How well do first-principles methods describe C28H16N2 (C2/c)?

Volume
- calculated, r2SCAN+D3(BJ): 9.94 Å³/atom
- calculated, DFT (LDA): 9.312 Å³/atom
- calculated, r2SCAN+D4: 10.04 Å³/atom
- calculated, HSE06+D3(BJ): 10.11 Å³/atom
- calculated, r2SCAN+D3(BJ)-ATM: 10.07 Å³/atom
- calculated, HSE06+D3: 10.36 Å³/atom
- calculated, vdW-DF2: 10.49 Å³/atom
- calculated, rVV10: 9.982 Å³/atom
- measured: 10.38 Å³/atom (190 K, diffraction)